In the lab, CoO2Pd (R-3m) at ambient pressure shows a plasma energy of 0.285 eV (single crystal, along c, 295 K, polarized reflectance). According to DFT-PBEsol, delafossite CoO2Pd (under 10 GPa) (remark: doubtful: two programs disagree under PBEsol) has a c-axis unscreened plasma energy of 0.275 eV and a bulk resistivity × MFP, c direction of 3447 10⁻¹⁶ Ω m². According to SOGGA, AgPt (space group P4/nmm) (in the RuPt lattice) (remark: doubtful) has a c-axis unscreened plasma energy of 4.795 eV.